Computed values

r²SCAN gives monoclinic K3O8P2Tb (space group P21/m, no. 11) a shear modulus of 34 GPa and a Young's modulus of 86 GPa.
B3LYP predicts that Cd11Ti(CN2)12 (space group C2/m) has a volume of 13.6 Å³ per atom.
r²SCANh predicts that Mg8Hg8Si16BiAs31 (space group P1) has a calculated band gap with spin-orbit coupling of 1.35 eV, a density of 5.22 g/cm³ and an energy above competing phases of 27 meV/atom.
r²SCAN gives an interstitial boron atom (B_i) in orthorhombic Hf3MgN (space group Cmcm, no. 63) a binding energy of one added B atom of -0.11 eV, a volume that one added B atom takes up of 7.2 Å³ and a change of the cell's net moment with one B atom added of 0.00 μB.
r²SCAN predicts that the orthorhombic Ge3In2Mg3 (100) surface (space group Pnma, no. 62) has a work function of 3.85 eV.
DD-r²SCANH with spin-orbit coupling predicts that sulvanite Cu3NbTe4 (space group P-43m, no. 215) has a calculated band gap of 1.50 eV.
r²SCAN gives tetragonal AlIr2Zn (space group P4/mmm, no. 123) a net moment of 0.00 μB per atom.
the study of doping limits (r²SCAN+rVV10, against HSE06's band edges) gives orthorhombic Cd2MgSSe2 (space group Imm2, no. 44) a n-type doping limit below the conduction-band bottom of -0.59 eV and a p-type doping limit above the valence-band top of -0.14 eV.
r²SCAN predicts that cubic ytterbium sesquioxide (remark: the magnetic order is undecided) has a largest atomic moment of 0.92 μB, a magnetisation of 0.17 T and a lead of parallel spins over the best other order of -1 meV per magnetic atom. Experiment gives Yb2O3 (Ia-3) an ordered moment of 1.86 μB (for Yb, 1.25 K, site II).
r²SCAN predicts that monoclinic La2NaO6Ru (space group P21/c, no. 14) has a gain of a spin spiral over the lowest collinear order of 0.9 meV per magnetic atom, a twist of the spin spiral of 200 ° per nm, a period of the spin spiral of 18 Å and an angle from collinear of the spiral's nearest spins that turn of 59 °.
r²SCAN gives the (112) surface of MnFeGa2 (space group I4/mmm) (slab: large) an adsorption energy of O by r2SCAN of -0.28 eV.
GGA-PBEsol predicts that the hexagonal BaCu2Pd3 (20-21) surface (space group P6/mmm, no. 191) has a surface energy of 1.33 J/m².
an optimally tuned hybrid (PBE-based) predicts that orthorhombic Sc2S3 (discandium trisulfide) (space group Fddd, no. 70) has a calculated excess of the least direct gap over the band gap, by the optimally tuned hybrid of 0.03 eV, a tuned share of exact exchange at short range of 30.0 % and a spread of the Wannier function that it's tuned on of 2.22 Å².
HSE gives RbPrTe4 (space group P4/nbm) (carriers: electrons) (remark: without spin-orbit coupling) a least vertical distance from the electrons' band to the next, near its edge, in HSE06, up to 5 eV of 0.25 eV.
r²SCAN predicts that hexagonal B2ErIr3 (space group P6/mmm, no. 191) has a shear modulus of 136 GPa and a Young's modulus of 350 GPa.
r²SCAN gives Ga7AlP8 (space group F-43m) an electronic permittivity by r2SCAN of 9.10.
r²SCAN gives the (11-29) surface of Ca2Al7 (space group R-3m) a surface energy of 0.86 J/m².
rev-vdW-DF2 predicts that monoclinic AsInTe3 (space group P21/m, no. 11) has a volume of 30.0 Å³ per atom.
r²SCAN+rVV10 gives Ga2SbP (space group I-42d) an elongation of the equilibrium shape of 1.04, a flatness of the equilibrium shape of 1, a share of the equilibrium shape on its main form of face of 54 %, a mean surface energy of the equilibrium shape of 0.84 J/m², a formation energy of a 5 nm particle of -0.166 eV per atom and a sphericity of the equilibrium shape of 0.939.
r²SCAN predicts that monoclinic Fe3Re7 (space group P21, no. 4) has a shear modulus of 93 GPa and a Young's modulus of 254 GPa.
HSE predicts that MgZn3O4 (space group Pmn21) has a volume of 11.9 Å³ per atom.
r²SCAN gives monoclinic F12Ge5 (space group P21/c, no. 14) a volume of 15.1 Å³ per atom. In experiments on it, the volume is 15.12 Å³/atom (diffraction).
HSEsol gives jeppeite (potassium hexatitanate) a volume of 12.3 Å³ per atom. In the lab, K2Ti6O13 (C2/m) shows a volume of 12.73 Å³/atom (diffraction).
r²SCAN predicts that rhombohedral COZr2 (space group R-3m, no. 166) has a density of 6.90 g/cm³, an energy above competing phases of 27 meV/atom, a cohesive energy of 7.43 eV/atom and a states at Fermi level of 0.26 per eV per atom.